formula	symmetry	case	method	remark	calculated E_gap [eV]	experimental value
BaMgAgAl	R3m	-	DFT (r2SCAN)	-	0.00	-
orthorhombic magnesium zinc oxide Mg2ZnO3 (110) surface	Cmc2_1	film 9.8 angstroms in thickness	hybrid DFT (HSE06)	-	4.17	-
monoclinic ordered Y2Co2In0.5Ga0.5	C2	-	hybrid DFT (HSE06)	-	0.00	-
hexagonal intermetallic YCoGa (10-10) surface	P-62m	film 11.9 angstroms in thickness	HSE12s	-	0.00	-
cubic uranium boride UB12	Fm-3m	-	hybrid DFT (HSE06)	-	0.00	band gap = 0 eV (cubic UB12 type, a metal, no gap)
orthorhombic intermetallic Ir6CoGa5 (001) surface	Immm	film 6.4 angstroms in thickness	DFT (LDA)	-	0.00	-
rhombohedral intermetallic CaPd2NiGa4 (10-10) surface	R-3m	film 6.0 angstroms in thickness	hybrid DFT (HSE06)	-	0.00	-
tetragonal intermetallic In2CuGa	P4/mmm	-	HISS	-	0.00	-
tetragonal intermetallic Ta8Pd (100) surface	I4/mmm	film 19.3 angstroms in thickness	hybrid DFT (HSE06)	-	0.00	-
rhombohedral Sb3AsAg4Se8	R-3m	-	r²SCAN+D3(BJ)	-	0.00	-
InAlGaAs2Sb	P1	-	hybrid DFT (HSE06)	-	1.11	-
V3GaN	Cmcm	-	mBEEF	-	0.00	-
monoclinic ordered In0.8Ga0.2As	Cm	-	hybrid DFT (HSE06)	-	0.49	In0.8Ga0.2As (alloy, zinc blende, F-43m): band gap = 0.55 eV (film, 77 K, photoluminescence)
tetragonal ordered Hf0.4Zr0.4Ti0.2N (110) surface	I4mm	film 6.7 angstroms in thickness	hybrid DFT (HSE06)	-	0.00	-
Mn2IrAl	F-43m	(110) surface, 8.3 Å film	r²SCAN+rVV10	-	0.00	-
tetragonal Ca2FeO3Br	P4/nmm	free-standing 2D crystal, thickness 1 layer	HSE06+D3(BJ)	not the ground state; doubtful	1.20	-
orthorhombic HgZn2S2Te (100) surface	Imm2	film 6.0 angstroms in thickness	hybrid DFT (HSE06)	-	2.48	-
orthorhombic zirconium cobalt germanide ZrCoGe	Pnma	-	DFT (r2SCAN)	-	0.00	-
Ba3Pd2Ge4	-	(110) film, about 8 Å thick (on the ordered crystal's own axes)	BEEF-vdW	-	0.00	-
CaCuO2	Cmmm	-	DFT-PBEsol	-	0.00	CaCuO2 (P4/mmm): band gap = 1.5 eV
tetragonal intermetallic HfAuIn (110) surface	I4/mmm	film 7.2 angstroms in thickness	DFT-PBEsol	-	0.00	-
monoclinic ordered InSbS1.5Te1.5	Pm	free-standing 2D crystal, thickness 1 layer	HSE06+D3(BJ)	-	0.00	-
orthorhombic yttrium hafnium oxide Y2HfO5 (001) surface	Cmcm	film 5.4 angstroms in thickness	HSE06@PBE	-	3.93	-
hexagonal Zr12C6As2PSe3	P-62m	-	DFT (r2SCAN)	-	0.00	-